Computed values

According to BLYP, wolframite NiWO$_4$ (+3% uniaxial strain along [100]) (remark: not the ground state) has a largest local magnetic moment (spin contribution) of 1.565 μB. As measured, unstrained NiWO4 (P2/c) has an ordered moment of 2.25 μB (single crystal, for Ni, single-crystal neutron diffraction).
According to HSEsol, orthorhombic SrCaRu$_2$O$_6$ (space group Imm2) has a largest local magnetic moment (spin contribution) of 1.452 μB.
At the vdW-DF-cx level, TiHf2NbO8 (space group P2) shows a largest local magnetic moment (spin contribution) of 0.407 μB.
At the r2SCAN level, Ca2Mn2SiO7 (space group P21) shows a largest local magnetic moment (spin contribution) of 3.660 μB.
According to HSE06, orthorhombic FeSO$_4$ (space group Cmcm) has a largest local magnetic moment (spin contribution) of 3.444 μB. Experimentally, it has an ordered moment of 4.1 μB (CrVO4 type, for Fe).
At the r2SCAN level, orthorhombic LiFeHf$_2$O$_6$ (space group Pmm2) (at 8 GPa) shows a largest local magnetic moment (spin contribution) of 4.073 μB.
According to PBE+U, monoclinic Ni$_2$V$_3$SbO$_8$ (space group C2) has a largest local magnetic moment (spin contribution) of 1.890 μB.
At the PBEsol level, tetragonal CsRbMnHgF$_6$ (space group P4$_2$/mmc) (remark: doubtful) shows a largest local magnetic moment (spin contribution) of 4.195 μB and a relative energy vs. F$\bar{4}$3m ordering of 73.60 meV atom⁻¹.
According to r2SCAN+rVV10, cubic La$_2$NiSnO$_6$ (space group Fm$\bar{3}$m) (at 10 GPa) has a largest local magnetic moment (spin contribution) of 1.617 μB.
At the r2SCAN level, Cs2AgFeF6 (space group P-3m1) shows a largest local magnetic moment (spin contribution) of 4.260 μB.
According to PW91, EuCdZnP2 (space group P3m1) (-3% biaxial strain in the (11-20) plane) has a largest local magnetic moment (spin contribution) of 6.708 μB.
At the r2SCAN level, orthorhombic Co$_2$ZrO$_5$ (space group Cmcm) shows a largest local magnetic moment (spin contribution) of 3.020 μB.
At the PBE+U level, NiAs-type MnSe (+3% biaxial strain in the (0001) plane) shows a largest local magnetic moment (spin contribution) of 4.540 μB, a strain energy E$_s$ of 14.10 meV atom⁻¹ and a mean in-plane stress σ$_∥$ (positive = tensile) of 3.469 GPa.
According to MS2, rutile-type NiF$_2$ has a largest local magnetic moment (spin contribution) of 1.725 μB. In the lab, NiF2 (P42/mnm) shows an ordered moment of 2 μB (rutile, for Ni).
At the PBE level, cubic V$_3$Fe$_3$B (space group Fd$\bar{3}$m) shows a largest local magnetic moment (spin contribution) of 1.670 μB.
According to HSE06, NiAs-type FeTe has a largest local magnetic moment (spin contribution) of 2.851 μB. As measured, FeTe (P4/nmm) has an ordered moment of 2 μB (for Fe).
According to LDA, trigonal Cs$_4$BiVCl$_{12}$ (space group P$\bar{3}$m1) has a largest local magnetic moment (spin contribution) of 0.369 μB.
At the PBEsol level, La2MnSnO6 (space group C2/m) (+2% uniaxial strain along [100], other dimensions held) shows a largest local magnetic moment (spin contribution) of 3.981 μB, a strain energy E$_s$ of 3.156 meV atom⁻¹ and a uniaxial tensile stress (negative in compression) of 3.885 GPa.
At the PBE level, a sheet of CrOBr (+1.5% biaxial strain in its plane) shows a largest local magnetic moment (spin contribution) of 2.587 μB.
According to PBE+U, RbSrCoO3 (space group Cmce) has a largest local magnetic moment (spin contribution) of 2.880 μB.
According to PBE+U, tetragonal CsRbMn$_2$F$_8$ (space group P4/nmm) has a largest local magnetic moment (spin contribution) of 3.860 μB.
According to PBEsol, NaFeO2 (space group C2/m) has a largest local magnetic moment (spin contribution) of 3.637 μB. Measurements on NaFeO2 (β, Pna21) find an ordered moment of 4.2 μB (for Fe, 290 K).
At the WC level, gamma-HMnO$_2$ (space group P2$_1$/c) shows a largest local magnetic moment (spin contribution) of 3.427 μB.
According to LDA, tetragonal MnAs$_2$O$_4$ (space group P4$_2$/mbc) (remark: not the ground state) has a largest local magnetic moment (spin contribution) of 4.692 μB.
According to LDA, cubic CaVO3 (space group Pm-3m) (at 3 GPa) (remark: doubtful) has a largest local magnetic moment (spin contribution) of 0.213 μB.
According to PBE+U, monoclinic Sb$_2$Ni$_4$O$_9$ (space group P2$_1$) has a largest local magnetic moment (spin contribution) of 1.990 μB.
At the PBE level, tetragonal LaCr$_2$Cu$_4$ (space group I4/mcm) shows a largest local magnetic moment (spin contribution) of 3.370 μB.
According to r2SCAN, orthorhombic Ca$_3$V$_2$O$_7$ (space group Cmc2$_1$) has a largest local magnetic moment (spin contribution) of 0.900 μB.
At the PBE+U level, monoclinic NiZnZrO$_4$ (space group C2) shows a largest local magnetic moment (spin contribution) of 1.820 μB.
At the r2SCAN level, monoclinic Na$_2$CoSnO$_4$ (space group C2/m) (-1% biaxial strain in the (001) plane) shows a largest local magnetic moment (spin contribution) of 2.559 μB, a strain energy E$_s$ of 1.687 meV atom⁻¹ and a mean in-plane stress σ$_∥$ (positive = tensile) of -2.397 GPa.
According to LDA, rhombohedral MnBi$_2$Se$_2$Te$_2$ (space group R3m) (+1% biaxial strain in the (0001) plane) has a largest local magnetic moment (spin contribution) of 4.642 μB.
According to HSE06, orthorhombic TaVO$_4$ (space group Cmmm) (on the lattice of TaNbO4) has a largest local magnetic moment (spin contribution) of 1.896 μB.